1. orthorhombic Ta2VPt (Ama2): DFT-PBEsol formation enthalpy -0.4 eV atom⁻¹
2. tetragonal Cs2BaBr4 (P-4): r²SCAN+rVV10 crystallographic density D_x 4.44 g/cm3, E_hull (compound itself excluded from the hull) 23 meV atom⁻¹, cohesive energy 3.64 eV atom⁻¹; vs measured: Cs2BaBr4 (phase not stated): density 4.4 g/cm³ (Eu-doped)
3. tetragonal K2InAlS4 (I-4): r²SCAN+rVV10 crystallographic density D_x 2.76 g/cm3, E_hull (compound itself excluded from the hull) 45 meV atom⁻¹, cohesive energy 3.87 eV atom⁻¹
4. tetragonal ScTaPt2Sn2 (I-42d): DFT-HSE06 computed min. direct gap 1.53 eV
5. cubic NaBC4N4 (Fd-3m): DFT-HSE06 computed min. direct gap 8.21 eV
6. Li5Cr3O8 (P43212): r²SCAN+U (remark: the magnetic order is undecided) magnetic moment per atom 0.4 μ_B/atom
7. monoclinic LaBi(BO3)2 (Pc): DFT-PBE crystallographic density D_x 6.14 g/cm3, E_hull (compound itself excluded from the hull) 24 meV atom⁻¹, cohesive energy 6.24 eV atom⁻¹
8. Tl3AsSe3 (R3m): r²SCAN+rVV10 crystallographic density D_x 7.63 g/cm3, E_hull (compound itself excluded from the hull) -24 meV atom⁻¹, cohesive energy 2.97 eV atom⁻¹; vs measured: density 7.7 g/cm³
9. orthorhombic BiTeI (Pnma): DFT-HSE06 computed VBM–CBM gap 1.7 eV; vs measured: BiTeI (trigonal layered ambient-pressure phase, P3m1): band gap 0.38 eV
10. tetragonal Tl2Ag3InTe4 (P42/mcm): r²SCAN+rVV10 volume 29 Å^3/atom
11. tetragonal CsICl (I4/mmm): r²SCAN+rVV10 volume 44 Å^3/atom
12. tetragonal Nb4NiP (P4/mcc): DFT-PBE volume 16 Å^3/atom